Computed values

monoclinic Ba2LaNbO6 (C2/m), +1.5% shear strain between [010] and [100] | DFT-PBEsol | electron band mass 0.77 m₀
monoclinic C31H19N3 (Cc), -1.5% biaxial strain in the (001) plane | r2SCAN+D3(BJ) | average volume per atom 9.9 Å^3/atom; vs expt.: unstrained C31H19N3 (Cc): volume = 10.31 Å³/atom (102 K, diffraction)
rhombohedral ordered Hg0.8Cd0.2S0.6Se0.4 (R3m), on the lattice of Pb4CdS3Se2 | DFT-HSE06 | computed E_g^dir 0.627 eV
trigonal HfTaSnS6 (P3m1) | rev-vdW-DF2 | average volume per atom 21.3 Å^3/atom
monoclinic RuO4 (C2/c) | HSE06+D3(BJ) | computed E_g^dir 3.570 eV
rhombohedral Mn3Sn2Se2 (R-3m), spins alternating (0001) planes | DFT-r2SCAN | highest spin magnetic moment among all atomic sites 2.815 μB
orthorhombic YCoMn (Pmma) | DFT-HSE06 (remark: doubtful: a missing or small moment may come from starting with too little spin, or none) | ΔE_f 0.90 eV/atom
Ag3NbSe3Te (R3m) | DFT-PBEsol | incompressibility 26 GPa
Hf3Te2 (I4/mmm), +1.5% uniaxial strain along [100] | HSE06+D3(BJ) | computed E_gap 0.00 eV
In4Te3 (Pnnm) | PET-OMat-S+D3(BJ) (machine-learned potential) | average volume per atom 31.5 Å^3/atom; vs expt.: volume = 31.62 Å³/atom (diffraction)
WSi (P4/nmm) | SCAN | density of states within about 0.2 eV of the Fermi energy 0.234 states/eV per atom | average Fermi velocity 4.762 10⁵ m/s
monoclinic AgBi2S3F (P21/m) | rev-vdW-DF2 (remark: doubtful: it includes the strain energy of another functional's geometry) | ΔE_f -0.75 eV/atom
monoclinic Ge2Te5 (C2/m), +3.6% shear strain between [100] and [010] | SCAN | computed E_gap 0.38 eV
cubic ScHfCoNi (F-43m), +2.25% shear strain between [001] and [110] | DFT-PBEsol | computed E_gap 0.00 eV
C4H12I4N2 (P-1), at 9 GPa | r2SCAN+D3(BJ) | average volume per atom 10.6 Å^3/atom; vs expt.: C4H12I4N2 (P-1) at ambient pressure: volume = 14.74 Å³/atom (295 K, diffraction)
MnP-type RuP | DFT-r2SCAN | density of states within about 0.2 eV of the Fermi energy 0.522 states/eV per atom